When ordered Zn0.5Mg0.5Se0.25Te0.75 (space group R3m) (-2% uniaxial strain along [11-20]) is calculated with DFT-HSE06, the lattice constant a is 4.369 Å, the cell parameter along the c axis is 43.13 Å, the mass per unit volume is 4.544 g/cm3, the nearest-neighbor distance averaged over all atoms is 2.625 Å, the minimum first-shell distance around Se is 2.477 Å and the longest Se bond length in the first coordination shell is 2.624 Å.
We ran rVV10 on Sc3VO4Br4 (space group Fmm2) (at 6 GPa) and found that its magnetic moment per atom is 0.2 μB per atom.
We ran DFT-r2SCAN on TaW3CN3 (space group Pmm2) (on the lattice of VW3CN3) and found that its nearest-neighbor distance averaged over all atoms is 2.155 Å and its average distance from the Ta site to its 6 nearest neighbors is 2.167 Å.
We ran DFT-PBEsol on zinc-blende CdSe (space group F-43m) (+3% biaxial strain in the (111) plane, other dimensions held) and found that its strain energy is 16.73 meV per atom and its average in-plane stress (tensile positive) is 3.123 GPa.
Experimentally, unstrained ScVO4 (I41/amd) has an optical gap of 3.49 eV (77 K, lowest band of the luminescence excitation spectrum). When scheelite ScVO4 (+1.5% biaxial strain in the (001) plane, other dimensions held) is calculated with DD-r2SCANH, the calculated energy band gap is 4.4 eV.
When ordered Ba1.5Sr0.5AuO2Cl (space group Cm) is calculated with DFT-r2SCAN (remark: doubtful), the CBM effective mass is 0.70 m₀.
When La2GaSe (space group R-3m) is calculated with DFT (LDA), the average volume per atom is 28 Å³/atom.
We ran DFT-PBEsol on ordered CuInS0.5Te1.5 (space group C2) and found that its average volume per atom is 27 Å³/atom.
When the silver magnesium copper selenide AgMgCuSe2 (space group P2/c) is calculated with DFT-r2SCAN, the average high-frequency dielectric constant is 6.682 and the n_avg (long-wavelength limit, mean over directions) is 2.585.
We ran DFT-HSE06 on Ca2TlIO6 (space group R3) and found that its lowest zone-center optical phonon frequency (negative if imaginary) is 66.45 cm^-1.
When the tungsten vanadium nitride WV3N4 (space group Pmm2) (on the lattice of WMo3N4) is calculated with DFT-PBEsol, the electron-phonon mass enhancement parameter λ is 0.223 and the electron mean free path λ (300 K) is 8.052 nm.
We ran r2SCAN+D3(BJ) on Na2Li2SnO4 (space group C2/m) (+3% uniaxial strain along [100]) and found that its average high-frequency dielectric constant is 2.938 and its n_avg (long-wavelength limit, mean over directions) is 1.714.